[DFT-r2SCAN] Ca2SiS4 (space group Pnma), (010) surface, ending in half a plane of Ca over S, from the bulk band edges: valence band maximum below the vacuum level = 5.3 eV
[DFT-HSE06] Ni2V2O7 (010) surface (space group C2/m), outermost layer Ni, subsurface 2 O, from the bulk band edges: valence band maximum below the vacuum level = 7.8 eV
[DFT-HSE06] BaTb2S4 (100) surface (space group Pnma), outermost layer Ba, subsurface S, from the bulk band edges (remark: 4f levels left out): valence band maximum below the vacuum level = 4.8 eV
[DFT-HSE06] BaZn2(BO3)2 (011) surface (space group P2_12_12_1), outermost layer Zn, subsurface BO4, from the bulk band edges: valence band maximum below the vacuum level = 7.1 eV
[DFT-HSE06] Zn2SnSe4 (100) surface (space group I-42m), outermost layer 2 Se, subsurface Zn2Sn, from the bulk band edges: valence band maximum below the vacuum level = 6.7 eV
[DFT-HSE06] Ge2SeS (012) surface (space group Pmc2_1), outermost layer Se, subsurface S and Ge, from the bulk band edges: valence band maximum below the vacuum level = 5.4 eV [measured: Ge2SeS (alloy, Pnma): ionisation energy 5.6 eV (XPS)]
[DFT-HSE06] SrZnO2 (001) surface (space group Pnma), outermost layer O, subsurface SrZn, from the bulk band edges: valence band maximum below the vacuum level = 6.4 eV
[r²SCAN+U] Ba2FeO4 (space group P21/c), (001) surface, ending in Ba over O, from the bulk band edges: valence band maximum below the vacuum level = 3.7 eV
[DFT-HSE06] SrY2RhO6 (010) surface (space group P2_1/c), outermost layer O, subsurface O, O and Y, from the bulk band edges: valence band maximum below the vacuum level = 5.0 eV
[DFT-HSE06] Mg3BN3 (211) surface (space group P4/mmm), outermost layer a half-occupied layer of Mg, subsurface Mg and N, from the bulk band edges: valence band maximum below the vacuum level = 3.7 eV
[DFT-HSE06] C3H6N7NaO2 (10-1) surface (space group C2/c), outermost layer a half-occupied layer of Na, subsurface N, from the bulk band edges: valence band maximum below the vacuum level = 7.0 eV
[r²SCAN+U] BaNiF4 (100) surface (space group Cmc2_1), outermost layer a half-occupied layer of BaNiF4, subsurface BaNiF4, from the bulk band edges: valence band maximum below the vacuum level = 6.1 eV
[DFT-r2SCAN] CuInSeS (110) surface (space group Cc), outermost layer Se, subsurface In, from the bulk band edges: valence band maximum below the vacuum level = 5.1 eV
[r²SCAN+rVV10] MgSnAsP (space group Cc), (010) surface, ending in Mg over SnAsP, from the bulk band edges: valence band maximum below the vacuum level = 5.4 eV
[DFT-HSE06] CaWO4 (space group P2/c), (010) surface, ending in 2 O over Ca, from the bulk band edges: valence band maximum below the vacuum level = 8.3 eV
[DFT-HSE06] barium fluorapatite (Ba5(PO4)3F), (0001) slab, outermost layer a half-occupied layer of Ba, subsurface 3 O, from the bulk band edges: valence band maximum below the vacuum level = 6.0 eV